DFT results

When cubic antiperovskite Ca₃SnO (+1.5% biaxial (110) strain at constant perpendicular cell length) is calculated with PBE0, the calculated band gap is 1.1 eV.

We ran r²SCAN on Ni3Sb2 in Ibam (+2% biaxial strain in the (001) plane, other dimensions held) and found that its mean distance to the nearest neighbour is 2.517 Å, its shortest distance from Ni to its first shell of neighbours is 2.468 Å and its longest distance from Ni to its first shell of neighbours is 3.216 Å.

When TiPd (Pm-3m) at ambient pressure is measured, the volume is 16.08 Å³/atom (diffraction). We ran PBEsol on B2 TiPd (pressure: 5 GPa) and found that its volume is 15 Å³/atom.

When C22F14 in C2/m is calculated with r2SCAN+rVV10, the mean electron mass is 1.28 m_e.

When Mg₂Hg₃Zn₂Te₇ in R3m is calculated with WC, the calculated smallest direct gap is 0.310 eV.

We ran HSE06 on PbGeSi₄N₈ in I4̄ and found that its calculated band gap is 3.4 eV.

We ran r²SCAN on Sc₄ZrNi₅ in P4/mmm and found that its lattice constant a is 3.151 Å, its lattice constant c is 15.95 Å, its density is 5.919 g/cm³, its mean distance to the nearest neighbour is 2.723 Å, its shortest distance from Zr to its first shell of neighbours is 2.705 Å and its longest distance from Zr to its first shell of neighbours is 2.705 Å.

We ran HSE06 on Cs₄RbAgO₂Se in P4/mmm and found that its calculated band gap is 2.3 eV.